DFT results

DFT-PBE predicts that RuSi₂ (No. 225) has a min. optical phonon freq. at Γ (imag. as negative) of 247.2 cm⁻¹.

DFT-PBEsol predicts that SiC₃O₈ (No. 5) has a volume per atom of 9 Å3/atom.

DFT-r2SCAN gives Ta2O5 (Pmm2) (remark: doubtful: it includes the strain energy of another functional's geometry) a formation energy from the elements of -3.1 eV atom⁻¹. In experiments on Ta2O5 (β, orthorhombic), the formation enthalpy is -2045.3 kJ/mol.

SevenNet-l3i5 (machine-learned potential) gives Ta₄C₅ (No. 87) a Voigt–Reuss–Hill shear modulus of 153.7 GPa, a VRH Young's modulus of 386.6 GPa, a C11 of 486.0 GPa, a C12 of 131.1 GPa, a C13 of 145.5 GPa and a C33 of 586.3 GPa.

DFT-PBEsol gives TaCaO₃ (No. 221) (uniaxial strain ∥ [110]: +1.5%, transverse dimensions constant) a density of states N(E) averaged over approximately E_F ± 0.2 eV of 0.231 states/eV per atom, an E_strain of 2.213 meV/atom and a uniaxial stress σ (positive in tension) of 4.056 GPa.

DFT-PBE predicts that ZrTa₂CN₂ (No. 8) has a volume per atom of 12 Å3/atom.

PET-OMAD-S (machine-learned potential) predicts that PtIn2 (Fm-3m) has a volume per atom of 22 Å3/atom. In experiments on PtIn2 (Fm-3m), the volume is 21.48 Å³/atom (diffraction).

optB88-vdW predicts that MoTiN₂ (No. 9) (biaxial ε_∥ = -1.5%, (100) plane) has a density of states N(E) averaged over approximately E_F ± 0.4 eV of 0.418 states/eV per atom.